PET-MAD-S 1.6 (machine-learned potential) gives Y2In2S in R-3m a volume of 26.3 Å³/atom.
r²SCAN predicts that HgGaAlS3Se in P1 (ε_biax = -1% in the (010) plane) has a volume of 23.4 Å³/atom.
r2SCAN-L gives BaGd2O3 in P-3m1 (remark: not the ground state) a volume of 16.4 Å³/atom.
BEEF-vdW predicts that Ti6Nb3NiPd2 in Cmmm has a volume of 16.3 Å³/atom.
r2SCAN+rVV10 gives BaZnOTe in P3m1 a volume of 25.2 Å³/atom.
PBEsol predicts that YAs2P in Pm has a volume of 20.3 Å³/atom.
PET-OMAD-S (machine-learned potential) predicts that GeSiC2 in P-4m2 (ε_biax = +1.2% in the (001) plane) has a volume of 11.3 Å³/atom.
GFN1-xTB (tight binding) gives wurtzite InP in P63mc (+1.5% uniaxial strain along [1-100]) a volume of 26.9 Å³/atom. Measurements on unstrained InP (F-43m) find a volume of 25.41 Å³/atom (diffraction).
PBEsol gives LiSrZrAu in F-43m a volume of 22.8 Å³/atom.
HSE06 predicts that Zn5S2SeTe2 in R3m (uniaxially strained by +1.5% along [1-100]) has a volume of 24.3 Å³/atom.
PBEsol gives ScTaO4 in I41md a volume of 11.8 Å³/atom.
r²SCAN gives In3Ga3Sb2P4 in Cm a volume of 25.5 Å³/atom.
r2SCAN+D3(BJ) gives La2PSe in P4/mmm a volume of 27.7 Å³/atom.
r²SCAN predicts that LiAgTa2Se6 in R3 has a volume of 22.8 Å³/atom.
r²SCAN predicts that V3Si5Ge in C2 has a volume of 12.8 Å³/atom.
PET-MAD-S 1.6 (machine-learned potential) predicts that Ge5SSeTe3 in Cm has a volume of 25.8 Å³/atom.